DFT results

Within SevenNet-0 (machine-learned potential), CuV2Si2 in P4/mbm is found to have a formation energy of -0.4 eV/atom.
Within DFT-LDA, Li5IrO4 in C2/m is found to have an average DOS within approximately ±0.2 eV of the Fermi level of 0.471 states/eV per atom, a spin polarization around the Fermi energy of -86.83 % and a maximum local spin moment of 1.171 μ_B.
Ti2Fe3Al in P4/mmm was studied in GGA-PBEsol (remark: doubtful: the average over energy may be far from the value at the Fermi level itself, and can even change the other way), where its average DOS within approximately ±0.2 eV of the Fermi level equals 0.933 states/eV per atom.
CrGa2As2 in Ibam (in the CrGa2Sb2 lattice) was studied in GGA-PBEsol, where its average distance from each atom to its closest neighbor equals 2.624 Å and its mean As-site bond distance (CN = 8) equals 2.848 Å.
ZrPt3 in I4/mmm was studied in OFR2, where its mean atomic volume equals 16 Å^3/atom. In experiments on ZrPt3 (Pm-3m), the volume is 15.88 Å³/atom (diffraction).
Be2Ge in Fm-3m was studied in r²SCAN, where its mass density equals 3.909 g/cc, its average distance from each atom to its closest neighbor equals 2.321 Å, its a equals 5.360 Å and its mean Be-site bond distance (CN = 4) equals 2.321 Å.
C3H7NO2 in P-1 was studied in mTASK (remark: doubtful), where its electron band mass equals 4.84 m_e.
Within r2SCAN+D3(BJ), C5H6N2O5 in P-1 (-1.2% (001) biaxial strain) is found to have an electron band mass of 5.05 m_e.
Au3AgSn3 in Cm (+1% (100) biaxial strain) was studied in DFT-LDA, where its average DOS within approximately ±0.2 eV of the Fermi level equals 0.370 states/eV per atom.
Nb2Co3NiSi6 in R3m was studied in GGA-PBEsol, where its formation energy equals -0.4 eV/atom.
NaBaHgBi in F-43m (+1% (111) biaxial strain) was studied in HSE, where its mean atomic volume equals 34 Å^3/atom.
Within rev-vdW-DF2, PbAg2C2O6 in P-3 (remark: doubtful) is found to have an electron band mass of 0.71 m_e.
Within N12, ordered In0.6Al0.4Sb0.4As0.6 in Imm2 (+3% (010) biaxial strain) is found to have a strain energy of 16.28 meV/atom and a mean in-plane stress σ∥ (positive = tensile) of 3.043 GPa.
Rb4PtAs2 in R-3m was studied in vdW-DF3-opt2, where its calculated bandgap equals 0.0 eV.
TiAg3 in P4/nmm was studied in PET-MAD-S 1.6 (machine-learned potential) (remark: without LO-TO splitting), where its highest optical phonon frequency at Γ equals 316 cm-1.
Within mTASK, YCuS2 in C2/m is found to have a reciprocal of the direction-averaged inverse hole effective mass of 0.943 m_e.
Within RS-DDH, MoCl6 in P-31m is found to have a calculated smallest valence-to-conduction band gap at the same k-point of 2.460 eV.
Within v2-sregTM, Cr3Rh4 in I4/mmm (-3% biaxial strain in the (001) plane) is found to have an average DOS within approximately ±0.2 eV of the Fermi level of 0.950 states/eV per atom.
Pd4In3 in I4/mmm (in the Ag4In3 lattice) was studied in GGA-PBEsol (remark: doubtful), where its average DOS within approximately ±0.2 eV of the Fermi level equals 0.420 states/eV per atom.
VNi7Ge2 in I4/mmm was studied in MACE-MPA-0 (machine-learned potential), where its formation energy equals -0.2 eV/atom.
Within r2SCAN+rVV10, a sheet of CdSn5O6 (-0.8% biaxial strain in its plane) (remark: doubtful) is found to have an IP of 5.0 eV.
Within vdW-DF2, BaHfAs2 in P6_3/mmc is found to have an average DOS within approximately ±0.2 eV of the Fermi level of 0.164 states/eV per atom.
KHg4Bi3 in P4/mmm (ε_biax = -4.5% in the (001) plane, all other strains zero) was studied in r²SCAN (remark: doubtful), where its average DOS within approximately ±0.2 eV of the Fermi level equals 0.357 states/eV per atom.
CsFeI3 in P6_3/mmc (ferromagnetic (0001) sheets with alternating magnetization) was studied in GGA-PBEsol, where its net magnetization equals 0.0 Bohr magnetons per atom.
Within r²SCAN, Ca3Mg2Au2P4 in P-3m1 is found to have a reflectivity R(λ = 589 nm) of 36.43 %, a refractive index at 589 nm of 3.957, a 589 nm extinction coefficient of 0.571, a refractive index at 193 nm of 1.407 and a 193 nm extinction coefficient of 2.156.
C26H8Br2F14N2O4 in P-1 (at a pressure of 1 GPa) was studied in r2SCAN+D3(BJ), where its electron band mass equals 2.18 m_e.
Hf6ZrTiP2 in P4/mmm was studied in r²SCAN, where its mass density equals 9.438 g/cc, its average distance from each atom to its closest neighbor equals 2.593 Å, its a equals 4.816 Å, its lattice constant c equals 9.650 Å and its mean P-site bond distance (CN = 6) equals 2.418 Å.
Within PBE0, ordered Mg0.25Cd0.5Hg0.25Se in P3m1 is found to have a calculated bandgap of 1.8 eV.
Within r²SCAN, ScAuHg in P4/mmm (in the ScAuAg lattice) is found to have an average distance from each atom to its closest neighbor of 2.880 Å and a mean Hg-site bond distance (CN = 10) of 2.925 Å.
PtFe4Ni3 in C2 was studied in PET-OMat-S (machine-learned potential), where its mean atomic volume equals 12 Å^3/atom.
AlB4N3As2 in R3m was studied in PET-MAD-S 1.6 (machine-learned potential), where its Hill shear modulus equals 63.45 GPa, its VRH Young's modulus equals 171.1 GPa, its elastic modulus C11 equals 246.9 GPa, its elastic modulus C12 equals 191.8 GPa, its elastic modulus C13 equals 87.26 GPa and its elastic modulus C33 equals 484.8 GPa.
Within r2SCAN+D3(BJ), P4Se2S3 in C2/c is found to have an onset energy of strong light absorption (abs. coeff. 10/μm) of 1.637 eV, a reflectivity R(λ = 589 nm) of 31.66 %, a refractive index at 589 nm of 3.367, a refractive index at 193 nm of 2.105 and a 193 nm extinction coefficient of 1.520.